LDA gives ordered BaZr0.5Ti0.5O3 in P4/mmm, No. 123 ([110] axis strained uniaxially by -2%) a unit-cell parameter a of 4.037 Å, a c-axis lattice parameter of 8.091 Å, a crystal density of 6.421 g/cc, a mean nearest-neighbour distance of 2.147 Å, a minimum distance from Zr to its nearest neighbors of 2.019 Å and a largest Zr–ligand distance in the first coordination shell of 2.118 Å.
LDA gives Nb3V3Sn2 in R32, No. 155 a unit-cell parameter a of 7.228 Å, a c-axis lattice parameter of 8.575 Å, a crystal density of 8.591 g/cc, a mean nearest-neighbour distance of 2.597 Å, a minimum distance from Nb to its nearest neighbors of 2.531 Å and a largest Nb–ligand distance in the first coordination shell of 3.165 Å.
AM05 predicts that RuCo in P2/m, No. 10 has a N(E) within ~0.2 eV of EF of 1.399 states/eV per atom, a spin polarisation near the Fermi level of -1.43 % and a highest spin moment of any atom of 0.385 Bohr magnetons.
rev-vdW-DF2 predicts that TaAsCl in R3m, No. 160 has an atomic volume of 19.9 A^3/atom.
GFN1-xTB (tight binding) gives ZrSi5N8 in Pm an atomic volume of 12.0 A^3/atom.
PBE0 predicts that SiO2 in C2, No. 5 has a calculated lowest direct band-gap energy E_dir of 8.218 eV. As measured, SiO2 (P42/mnm) has an optical gap of 8.75 eV (single crystal, 290 K, optical absorption threshold).
PBEsol predicts that InGaO3 II has an orientationally averaged effective hole mass (harmonic average) of 1.570 mₑ.
PBE predicts that Ca2Cd3Si in R-3m, No. 166 has an atomic volume of 24.1 A^3/atom.
GLLB-SC gives Ge2HfSiN4O2 in P1, No. 1 a calculated lowest direct band-gap energy E_dir of 4.851 eV.
PBEsol predicts that ZrTi2Pb2Sn2 in Fmmm, No. 69 has a calculated band-gap energy of 0.00 eV.
PBEsol gives a 2D sheet of Sb6STe8 (both in-plane lattice constants changed by +0.8%) a CBM depth below vacuum of 4.50 eV.
mBJ gives In5AlP6 in Pm a calculated lowest direct band-gap energy E_dir of 1.675 eV.
PBE gives MoRu2Al in Fm-3m, No. 225 (under 3 GPa) a N(E) within ~0.2 eV of EF of 0.864 states/eV per atom and an average vF of 2.583 10⁵ m/s.
PET-OMat-S (machine-learned potential) predicts that KLaSn2O6 in P4/mmm, No. 123 has an atomic volume of 13.9 A^3/atom.
PBE gives Ga2GeSiO7 in Cm, No. 8 an atomic volume of 11.5 A^3/atom.
PBEsol gives Nb in Im-3m (at 9 GPa) an atomic volume of 16.7 A^3/atom. Experiment gives Nb (Im-3m) at ambient pressure a volume of 18.56 Å³/atom (diffraction).